DFT results

## cubic V6CoGa (Pm-3)
DFT-r2SCAN results
magnetic moment per atom: 0.0 Bohr magnetons per atom

## GeSi29N40 (Pm)
DFT-r2SCAN results
magnetic moment per atom: 0.0 Bohr magnetons per atom

## monoclinic Hg7Cd5 (C2/m)
DFT-r2SCAN results
magnetic moment per atom: 0.0 Bohr magnetons per atom

## orthorhombic Li2CuO2 (Immm)
DFT-r2SCAN results
magnetic moment per atom: 0.0 Bohr magnetons per atom
experiment: saturation moment per atom = 0.198 μB (single crystal, in a saturating field, 1.45 K, pulsed-field magnetization to 60 T)